With DFT (PBEsol), we obtain for Mg2CuGaSe4 (space group I-42m) a lowest zone-center optical phonon frequency (negative if imaginary) of 62.07 1/cm. With r2SCAN meta-GGA, we obtain for GaInCa2As2 (space group #99) (under an applied pressure of 3 GPa) a lowest zone-center optical phonon frequency (negative if imaginary) of 53.06 1/cm. In the lab, Zn5CdSe6 (alloy, F-43m) shows a thermal conductivity of 3.946 W/(m K) (295 K, photopyroelectric diffusivity and effusivity). Calculations on Zn5CdSe6 (space group #160) with DFT (PBEsol) yield a lowest zone-center optical phonon frequency (negative if imaginary) of 27.52 1/cm, a directionally averaged lattice thermal conductivity κL at 300 K of 7.043 W m⁻¹ K⁻¹, a lattice thermal conductivity perpendicular to the c axis at 300 K of 7.872 W m⁻¹ K⁻¹, a c-axis phonon thermal conductivity κph at T = 300 K of 5.385 W m⁻¹ K⁻¹ and a κl,avg (300 K, no isotope scattering) of 7.272 W m⁻¹ K⁻¹. With r2SCAN meta-GGA, we obtain for Ga2S2Te (space group #9) (ε = +3% along [100], all other strain components zero) a lowest zone-center optical phonon frequency (negative if imaginary) of 54.90 1/cm. With r2SCAN meta-GGA, we obtain for Sn3Rh4Nb4Sb (space group #215) a lowest zone-center optical phonon frequency (negative if imaginary) of 73.96 1/cm. Calculations on Ga3AlBAs5 (space group R3m) with GFN1-xTB (tight binding) yield a lowest zone-center optical phonon frequency (negative if imaginary) of 32.26 1/cm. Calculations on InTeS (space group #63) (under an applied pressure of 1.5 GPa) with DFT (PBEsol) yield a lowest zone-center optical phonon frequency (negative if imaginary) of -53.02 1/cm. With HSE06 hybrid DFT, we obtain for Zn2Ni4ScYSr2 (space group #21) a lowest zone-center optical phonon frequency (negative if imaginary) of 61.20 1/cm. Calculations on TiZrTaSe6 (space group P3m1) (+0.75% biaxial strain in the (0001) plane) with rVV10 yield a lowest zone-center optical phonon frequency (negative if imaginary) of 21.38 1/cm. As measured, unstrained ZnSe (F-43m) has a refractive index of 2.4 (at 2500 nm). As measured, unstrained ZnSe (cubic, F-43m) has an electronic permittivity of 5.9. Calculations on hexagonal ZnSe (-1.5% isotropic strain within the (10-10) plane) with r2SCAN meta-GGA yield a lowest zone-center optical phonon frequency (negative if imaginary) of 52.00 1/cm, an average electronic part of the relative permittivity of 6.286 and a direction-averaged n(0) of 2.507. Calculations on CdHgZn2Te4 (space group P-42m) with HSE06 hybrid DFT yield a lowest zone-center optical phonon frequency (negative if imaginary) of 31.21 1/cm. With DFT (PBEsol), we obtain for Z phase (CrTaN) (+0.75% isotropic strain within the (001) plane) a lowest zone-center optical phonon frequency (negative if imaginary) of 106.2 1/cm.